vdW-DF-cx gives beta-PbF$_2$ an elastic constant C$_{33}$ of 108 GPa, an elastic constant C$_{44}$ of 21.2 GPa and an elastic constant C$_{66}$ of 21.2 GPa. When PbF2 (Fm-3m) is measured, the C44 is 24.54 GPa (cubic, single crystal, 300 K).

r2SCANh predicts that beta-K2SO4-type Tl$_2$SeO$_4$ has a formation energy from the elements of -0.9 eV atom⁻¹. Measurements on it find a formation enthalpy of -151 kcal/mol (298 K).

vdW-DF-cx predicts that Ga$_4$SnSe$_7$ (Pc, #7) has a formation energy from the elements of -0.5 eV atom⁻¹.

r2SCAN gives RbSb (P212121) a formation energy from the elements of -0.6 eV atom⁻¹. Experiment gives RbSb (P212121) a formation enthalpy of -100 kJ/mol (298.15 K, National Bureau of Standards selected value).